Calculated properties

formula	space group	case	functional	result	lab value
Ge8Se7S	P-1	F on S's site	HSE06	transition level above valence band (+1/-1) 1.04 eV; transition level below conduction band (+1/-1) 0.38 eV	-
AgCuZrTe3	C2/m	(40-1) surface, ending in Te over Cu and Te, from the bulk band edges	HSE06	ionization potential 5.06 eV	-
beta-Ga$_2$O$_3$	C2/m	O self-interstitial	HSE06	metastable transition level above valence band (0/-1) 3.55 eV; metastable transition level below conduction band (0/-1) 0.64 eV; metastable transition level above valence band (-1/-2) 3.04 eV; metastable transition level below conduction band (-1/-2) 1.15 eV	-
lautite (CuAsS)	Pnma	-	r2SCAN	formation energy -0.24 eV per atom	formation enthalpy = -0.222 eV per atom (at 298 K, by electromotive force measurements)